Computed values

## ordered Mg0.5Zn0.25Hg0.25Se (space group Cm, No. 8)
r2SCAN results
bulk modulus: 53 GPa

## BaInSnH (space group P3m1, No. 156)
PET-OMat-S (machine-learned potential) results
bulk modulus: 32 GPa

## NdBiSbO4I (space group I4/mmm)
SevenNet-0 (machine-learned potential) results
bulk modulus: 51 GPa

## ZrTiSe2Te2 (space group P2/m)
LDA results
bulk modulus: 37 GPa

## ZnSnAsSb (space group Cc, No. 9)
PET-OMAD-S (machine-learned potential) results
bulk modulus: 50 GPa

## La3NiIr2Zn3 (space group P-62m, No. 189)
PET-OMat-S (machine-learned potential) results
bulk modulus: 85 GPa

## Hf2FeCo4Ni2 (space group C2, No. 5)
MACE-MPA-0 (machine-learned potential) results
bulk modulus: 173 GPa

## Bi2Se3 (space group Cm)
SevenNet-0+D3(BJ) (machine-learned potential) results
bulk modulus: 43 GPa
measured: Bi2Se3 (R-3m): bulk modulus 32.9 GPa (powder, equation-of-state fit)